Q: What does HSE06 give for NdBrF2 [R-3m, rhombohedral] (remark: 4f levels left out)?
A: The calculated minimum direct band gap is 6.24 eV.

Task: estimate the HSE06 result for SrCaSi [Pnma, orthorhombic].
Answer: calculated minimum direct band gap 0.81 eV and calculated band gap with SOC 0.80 eV

When Sr2Bi2O5 (phase not stated) is measured, the density is 6.628 g/cm³ (from XRD lattice parameters).
Task: estimate the r2SCANh result for Sr2Bi2O5 [P21/m].
Answer: calculated minimum direct band gap 3.35 eV, calculated band gap with SOC 3.24 eV, density ρ 6.59 g/cm3 and ΔE vs. competing phases -26 meV atom⁻¹

Task: estimate the HSE06+D3 result for příbramite (copper antimony diselenide) [Pnma, orthorhombic].
Answer: calculated minimum direct band gap 1.47 eV, density ρ 6.35 g/cm3 and ΔE vs. competing phases -17 meV atom⁻¹

Q: What does HSE06+D3 give for SmI3·9H2O [Pmmn, orthorhombic] (remark: 4f levels left out)?
A: The calculated minimum direct band gap is 5.41 eV.

Task: estimate the HSE06 result for Li2HfWO6 [R3, rhombohedral].
Answer: calculated minimum direct band gap 4.75 eV and calculated band gap with SOC 4.53 eV

Task: estimate the HSE06 result for nitrosyl bromide (NOBr) [Pnma, orthorhombic].
Answer: calculated minimum direct band gap 2.49 eV

Measurements on Al2Se3 (Cc) find a band gap of 3.1 eV and a density of 3.91 g/cm³ (monoclinic).
Q: What does HSE06 give for aluminium selenide (Al2Se3) [Cc, monoclinic]?
A: The calculated minimum direct band gap is 2.93 eV, the density ρ is 3.80 g/cm3 and the ΔE vs. competing phases is 16 meV atom⁻¹.